Simulation summary

Formula & Space group & Case & Method & Remark & WF [eV] & experiment \\
\hline
AuCuSn2(11-20) surface & P-6m2 & 10.6 Å film & PBEsol & - & 4.4 & - \\
MoS2 (molybdenum disulphide) & - & bromine on the sulfur site in a sheet, 1 in 24 & optB88-vdW & doubtful & 4.5 & - \\
NaTl (sodium thallide) & Fd-3m & (001) slab, 13.4 Å film & r2SCAN+SOC & - & 3.0 & - \\
C54 TiSi2 & Fddd & (001) surface, 8.5 Å film & LDA & - & 3.9 & TiSi2 (Fddd): work function 4 eV (approximate mid-value of reported values) \\
graphite (C) & P63/mmc & sheet, 3 layers & PBEsol & doubtful & 4.4 & C (graphene, P63/mmc): work function 4.6 eV (monolayer) \\
NiBiP & Pca21 & (100) surface, 12.0 Å film & PBEsol & - & 4.2 & - \\
B3As2Sb & Imm2 & (100) surface, 5.2 Å film & revPBE & - & 5.2 & - \\
CaPd2As2 & I4/mmm & (100) surface, 8.6 Å film & r2SCAN & - & 4.1 & - \\
211 MAX phase Ti2AlC(11-20) surface & - & 7.7 Å film & WC & - & 2.8 & - \\
TiAl2 & Cmmm & (100) surface, 3.9 Å film & r2SCAN & - & 4.2 & - \\
ScInN2(110) surface & P4/mmm & 6.8 Å film & PBEsol & - & 3.9 & - \\
RhCo & R-3m & (11-20) surface, 7.8 Å film & r2SCAN & - & 4.4 & - \\
LuGa3 & - & slab cut parallel to the (111) plane, about 10 Å thick, with In for the outermost Ga & PBE+D3(BJ) & - & 4.1 & - \\
Sn4Ge3(001) surface & C2/m & 6.2 Å film & r2SCAN & - & 4.2 & - \\
WMoSi4 & - & slab cut parallel to the (100) plane, about 8 Å thick ({001} on the underlying tetragonal axes) & SCAN & doubtful & 4.7 & - \\
Ni3Al4(001) surface & C2/m & 4.5 Å film & PBEsol & - & 4.5 & - \\